1. CaIr2O6 (P-31m, no. 162): r2SCAN (remark: the magnetic order is undecided) largest atomic magnetic moment 0.73 μB, net magnetization 0.00 T
2. LaGd2CuO6 (P-1): r2SCAN+U largest atomic magnetic moment 6.83 μB, net magnetization 0.00 T, magnetic energy difference ΔE = E_other − E_FM (lowest-energy other order) -2 meV per magnetic atom
3. Mn3OF5 (Cmmm, no. 65): r2SCAN largest atomic magnetic moment 4.23 μB, net magnetization 0.00 T, magnetic energy difference ΔE = E_other − E_FM (lowest-energy other order) -38 meV per magnetic atom
4. Fe3Co3Ga2B (P-62m): r2SCAN largest atomic magnetic moment 2.78 μB, net magnetization 1.42 T, magnitude of the spin polarization at the Fermi level 67 %, magnetic energy difference ΔE = E_other − E_FM (lowest-energy other order) 38 meV per magnetic atom
5. LaCu3Cr4O12 (Im-3, no. 204): r2SCAN+U largest atomic magnetic moment 2.24 μB, net magnetization 0.00 T, magnetic energy difference ΔE = E_other − E_FM (lowest-energy other order) -111 meV per magnetic atom; vs lab value: ordered moment 1.6 μB (for Cr, 5 K, neutron powder diffraction)
6. La2Al2Ge (Cmcm, no. 63): r2SCAN (remark: the magnetic order is undecided) largest atomic magnetic moment 0.19 μB, net magnetization 0.05 T, magnitude of the spin polarization at the Fermi level 16 %, magnetic energy difference ΔE = E_other − E_FM (lowest-energy other order) 2 meV per magnetic atom
7. Sc6SbSe4 (Cmcm, no. 63): r2SCAN+rVV10 largest atomic magnetic moment 0.07 μB, net magnetization 0.02 T, magnitude of the spin polarization at the Fermi level 7 %
8. LaMoO3 (Pnma, no. 62): r2SCAN+U+rVV10 largest atomic magnetic moment 1.65 μB, net magnetization 0.00 T, magnetic energy difference ΔE = E_other − E_FM (lowest-energy other order) -96 meV per magnetic atom